Calculated properties

Within MACE-MPA-0 (machine-learned potential), Sn$_2$LaRbO$_6$ (P4/mmm) (under biaxial strain of +1.5% in the (100) plane) is found to have a strain energy E$_s$ of 5.578 meV atom⁻¹ and an average in-plane stress (tensile positive) of 4.110 GPa.
Within DFT (LDA), Se (Pm$\bar{3}$m) is found to have a N(E) within ~0.2 eV of E$_F$ of 0.492 states/eV per atom and a ⟨v$_F$⟩ of 16.08 10⁵ m/s.
PtNbSe$_4$ (P2/m) was studied in rev-vdW-DF2, where its N(E) within ~0.2 eV of E$_F$ equals 0.563 states/eV per atom.
Within DFT-PBEsol, InAlNSb (Cm) (on the lattice of InGaNSb) is found to have a N(E) within ~0.2 eV of E$_F$ of 0.392 states/eV per atom and a ⟨v$_F$⟩ of 5.735 10⁵ m/s.
Within PBE+D4, chalcopyrite AlAgSe$_2$ (I$\bar{4}$2d) is found to have a lowest zone-center optical phonon frequency (negative if imaginary) of 16.05 1/cm.
MnPt$_2$Fe (Pmmm) (-3% strain along [010], no Poisson relaxation) was studied in DFT-PBEsol, where its average nearest-neighbor distance equals 2.617 angstrom, its shortest Pt nearest-neighbour distance equals 2.614 angstrom and its longest center-to-vertex distance in the Pt coordination polyhedron equals 2.749 angstrom.
As measured, TiNiGe (NiTiSi type, Pnma) at ambient pressure has a density of 7.11 g/cm³ (293 K, X-ray density, X-ray diffraction). As measured, TiNiGe (Pnma) has a = 6.244, b = 3.747, c = 7.147 Å (powder, experimental cell quoted from ICSD 53862, on the paper's own axes). TiNiGe (Pnma) (at 3 GPa) was studied in DFT-PBEsol, where its unit-cell parameter a equals 6.134 angstrom, its cell parameter along the b axis equals 3.685 angstrom, its c lattice constant equals 7.040 angstrom, its crystal density equals 7.479 g/cm^3, its average nearest-neighbor distance equals 2.410 angstrom and its shortest Ni nearest-neighbour distance equals 2.329 angstrom.
PdO$_2$ (I4$_1$/amd) was studied in DFT (LDA), where its theoretical band gap equals 0.0 eV.
Al$_2$SeS (P$\bar{6}$m2) (under biaxial strain of +4.5% in the (0001) plane) was studied in PET-MAD-S 1.6+D3(BJ) (machine-learned potential), where its strain energy E$_s$ equals 36.10 meV atom⁻¹ and its average in-plane stress (tensile positive) equals 5.175 GPa.
K2TaBiO6 (P4/mmm) was studied in DFT-PBE (remark: doubtful), where its N(E) within ~0.2 eV of E$_F$ equals 0.221 states/eV per atom.
Within PBE+D3(BJ), WMoS3Te (P3m1) (-3% biaxial strain in the (0001) plane) is found to have a strain energy E$_s$ of 29.78 meV atom⁻¹ and an average in-plane stress (tensile positive) of -8.737 GPa.
ZrAl$_2$SrO$_6$ (Imm2) was studied in DFT-PBEsol, where its theoretical band gap equals 3.5 eV.